formula; space group; system; functional; remark; electron band mass [m_e]; lab value
ScZnInO4; R3m; +1.5% shear strain between [0001] and [1-100]; LDA; -; 0.26; -
HfAl2MgO6; P4/mmm, No. 123; -; PBEsol; -; 0.35; -
AlGa3Sc4N8; Pm, No. 6; -; PBE; -; 0.35; -
tausonite (TiSrO3); -; at a pressure of 2 GPa; LDA; -; 0.53; TiSrO3 (Pm-3m): electron mass = 1.5 mₑ (a cyclotron mass, at a low temperature, by quantum oscillations, on electron-doped single crystals)
Zn4CdTe5; I-4m2, No. 119; -; r²SCAN; -; 0.10; -
MoW3S4Se4; P3m1, No. 156; uniaxially strained by -1.2% along [1-100]; PBE+D3(BJ); doubtful; 0.54; -
rock-salt RbH; Fm-3m; -3% biaxial strain in the (001) plane; PBEsol; -; 0.45; -
ZrGe2Si3N8; C2, No. 5; -; rSCAN; -; 0.46; -
Ti2SrPbO6; P4mm, No. 99; -; r²SCAN; doubtful; 0.71; -
PtTe2; -; 2D form, uniaxial Δa/a_0 = +2.25% at fixed transverse dimensions, with a the shortest lattice vector; r²SCAN; doubtful; 0.22; -
BaPbSn2O6; I4mm; -; revTPSS; -; 0.22; -
YCl3; P6_3/m, No. 176; -; rSCAN; -; 1.28; -